Compound  Symmetry  Case  measured  Method  Remark  Theoretical smallest direct gap [eV]
PbGeBr6  P312  fixed PbSnBr6 cell  -  rev-vdW-DF2  -  1.152
zirconium disulfide (ZrS2)  P21/c  -  -  r²SCANh  -  1.739
Ge2ZnO3  P4mm  -  -  rev-vdW-DF2  -  1.481
ordered Bi2S1.5Te1.5  R3m  biaxial ε∥ = +0.5%, (0001) plane  unstrained Bi2S1.5Te1.5 (alloy, R-3m): band gap = 0.2 eV (ARPES at 10-80 K)  PBE0  -  1.131
inverse perovskite Ca3SnO  -  -  -  HSE06  -  0.314
O3-lithium cobalt oxide  -  -  -  GGA-PBEsol  -  0.895
ordered Sc0.5In0.5N  R-3m  biaxial ε∥ = +1%, (0001) plane  -  r²SCANh  -  3.292
Mg3Zn2Cd3Se8  Pm  -  -  GGA-PBEsol  -  1.144
c-boron nitride  -  -  BN (hexagonal (layered), P63/mmc): smallest direct gap = 6.42 eV (film, 300 K, photocurrent excitation spectroscopy)  PBE0  -  11.30
MoO3  Cmcm  at 2 GPa  MoO3 (orthorhombic alpha-MoO3, Pnma): smallest direct gap = 3.2 eV (nanostructure, diffuse reflectance spectroscopy)  LDA  doubtful: the gap is so narrow that the bands may be crossed or inverted  0.875
rhombohedral BaTiO3  R3m  +3% biaxial strain in the (0001) plane, other dimensions held  unstrained BaTiO3 (tetragonal, P4mm): smallest direct gap = 3.05 eV (single crystal, 298 K, from k^2 extrapolation, optical absorption edge)  WC  -  2.942
hexagonal GST  -  biaxial ε∥ = -1%, (0001) plane  unstrained Ge2Sb2Te5 (hexagonal, P-3m1): optical gap = 0.5 eV  HSE06  -  0.531
CdZnSSe  P3m1  +1% biaxial strain in the (0001) plane, other dimensions held  Cd0.5Zn0.5S0.5Se0.5 (wurtzite, P63mc): band gap = 2.43 eV (film, 300 K, optical transmission)  HSE06@PBE  -  1.945
ordered W0.5Mo0.5Te2  -  2D sheet, uniaxial strain of +3% parallel to the shortest primitive vector  -  HSE03  doubtful: the k-points may have missed a band edge, or a crossing of bands  1.257
WMo3S5Se3  Pm  +6.75% shear strain between [010] and [001]  -  GW (G0W0@PBE)  -  1.621
Ba2ZrPbO6  P4/mmm  +1.5% axial strain in the [001] direction  -  GGA-PBEsol  -  0.711
HgZn3SeTe3  P3m1  at 3 GPa  -  HSE03  -  0.658
In6Se7  P21/m  +1% axial strain in the [100] direction  unstrained In6Se7 (P21/m): smallest direct gap = 0.81 eV (20 K, microthermoreflectance)  GGA-PBE  doubtful: the gap is so narrow that the bands may be crossed or inverted  0.114
CsLuC2O6  C2/c  +1% uniaxial strain along [100]  -  HSE06@PBE  -  6.734
LiBr2F  P4/mmm  -  -  revTPSS  -  0.621
AlIn3Sb2As2  Cmm2  at 3 GPa  -  LAK  -  0.853
ScGaAlInO6  R3  -0.75% axial strain in the [0001] direction  -  HSE06  -  5.107
tetragonal silicon disulfide  -  -4.5% axial strain in the [100] direction  -  GGA-PBEsol  -  2.818
ordered Mg0.75Zn0.25S  C2/m  biaxial ε∥ = -2.4%, (010) plane  -  HSE06@PBE  -  2.943
LaYAl2O6  I-42m  biaxial ε∥ = +1%, (100) plane  -  PBE0@PBE  -  6.083
TaNbV2O10  Pm  ε_biax = +2.4% in the (100) plane, all other strains zero  -  r²SCAN+D3(BJ)-ATM  -  2.064
ordered Sc0.5Al0.5N  P3m1  biaxial ε∥ = -3%, (0001) plane  -  r²SCAN  -  3.249
MoSTe  R3m  -  -  HSE06@PBE  -  1.831
ordered AlSe0.25S0.75  Pm  -  -  HSE06@PBE  -  2.641
wurtzite GeC  P63mc  started as wurtzite  -  HSE03  -  3.777
YGaN2  P-4m2  +1.5% axial strain in the [001] direction  -  GW (G0W0@PBE)  -  2.326
CsRbMg2Cl6  P-6m2  -1% biaxial strain in the (0001) plane  -  PBE0@PBE  -  7.129